First-principles data

| Formula | Space group | Theory | Result | observed |
|---|---|---|---|---|
| HfZnAl2 | P42/mmc | r²SCAN | volume 16 Å³ per atom | - |
| Ca2Al3Si | P-6m2 | r²SCAN | energy of formation -0.3 eV per atom | - |
| LiBi2SbO6 | P21/c | r²SCAN | energy of formation -1.6 eV per atom | - |
| TlPbSeCl | P4/mmm | r²SCAN+rVV10 | density-of-states mass of the electrons 0.54 mₑ; electron mass in the lightest direction 0.22 mₑ; electron mass in the heaviest direction 0.43 mₑ; electrons' distance to the next band at their edge 0.40 eV; density-of-states mass of the holes 0.55 mₑ; hole mass in the lightest direction 0.11 mₑ | - |
| La3WO6(BO3) | P63 | r²SCAN | net moment 0.0 μB per atom | - |
| MgAgAl | Pnma | r²SCAN | share of sunlight that a flat surface absorbs 30 %; plasmonic quality −ε1/ε2 at 300 nm 1.97; reflectance at 300 nm 76 %; transmittance of daylight through a film 10 nm thick 16 % | - |
| Rh2Ga9 | Pc | r²SCAN | volume 16 Å³ per atom | volume = 16.40 Å³/atom (diffraction) |
| Li2BeF4 | Cmcm | r²SCAN+rVV10 | energy of formation -3.3 eV per atom | Li2BeF4 (R-3): formation enthalpy = -543.4 kcal/mol, or -3.366 eV/atom (298 K) |